B3 MgSe, at 1.5 GPa / GGA-PBEsol / computed min. direct gap: 2.650 eV; vs measured: MgSe (zincblende, F-43m) at ambient pressure: band gap 4.0 eV
HgZn4Te5 (space group I-4m2), +2.4% shear strain between [100] and [001] / Stillinger-Weber (force field) / ΔE vs. the undeformed cell: 1.096 meV per atom / shear stress τ: 0.509 GPa
La$_{2}$NiCuGe$_{2}$ (space group P$\bar{6}$m2, hexagonal) / HSE / wavenumber of the lowest-lying optical phonon at the Brillouin zone centre (negative if imaginary): 74.84 cm-1
Hf6CO2 (space group P-31m) / MS1 / electronic DOS in a window of about ±0.2 eV centered on the Fermi energy: 0.734 states/eV per atom
CaGeF$_{6}$ (space group R$\bar{3}$m, rhombohedral) / LDA (remark: doubtful: it includes the strain energy of another functional's geometry) / energy relative to the R$\bar{3}$ phase: 48.77 meV per atom
Na3As (space group Pm-3m) / r2SCAN+SOC / atomic volume: 44.2 Å³ per atom; vs measured: Na3As (P63/mmc): volume 25.17 Å³/atom (diffraction)
RhAu (space group I4$_{1}$/amd, tetragonal), on the lattice of RhPt / HSE / wavenumber of the lowest-lying optical phonon at the Brillouin zone centre (negative if imaginary): 154.7 cm-1
BeCd$_{4}$Se$_{3}$Te$_{2}$ (space group Imm2, orthorhombic) / r²SCAN / wavenumber of the lowest-lying optical phonon at the Brillouin zone centre (negative if imaginary): 28.23 cm-1
CsS (space group P-6m2) / RS-DDH / computed energy band gap: 3.49 eV
Cs$_{4}$Sr$_{4}$P$_{2}$BiAs (space group I4mm, tetragonal) / LDA (remark: doubtful) / hole effective mass (harmonic mean over directions): 1.060 mₑ
Si$_{4}$C$_{3}$Ge (space group P$\bar{4}$3m, cubic), +1% biaxial strain in the (001) plane, other dimensions held / GGA-PBEsol / electronic DOS in a window of about ±0.2 eV centered on the Fermi energy: 0.137 states/eV per atom / ΔE vs. the undeformed cell: 2.771 meV per atom / half-trace of the in-plane stress tensor (compression negative): 3.650 GPa
MoCu$_{6}$Al (space group P4/mmm, tetragonal) / HSE / electronic DOS in a window of about ±0.2 eV centered on the Fermi energy: 0.227 states/eV per atom
Cu$_{2}$CrS$_{4}$ (space group P$\bar{4}$2m, tetragonal) / PBEsol+DMFT / computed energy band gap: 0.21 eV
MoO$_{3}$-II (space group P2$_{1}$/m, monoclinic), +1.5% uniaxial strain along [001] / r2SCAN+rVV10 / cell length a: 3.900 Å / cell length b: 3.671 Å / lattice parameter c: 7.182 Å / mass per unit volume: 4.782 g/cm^3 / mean nearest-neighbour distance: 1.755 Å / min. O–1NN distance: 1.669 Å; vs measured: MoO3 (P21/m): a = 3.954, b = 3.687, c = 7.095 Å (on the paper's own axes); unstrained MoO3 (molybdite, Pnma): density 4.72 g/cm³
TaCr2N (space group Cmmm) / MACE-MPA-0 (machine-learned potential) / incompressibility: 199 GPa
Fe$_{2}$BiSbO$_{8}$ (space group Immm, orthorhombic) / HSE (remark: without LO-TO splitting) / highest Γ-point phonon frequency: 743 cm-1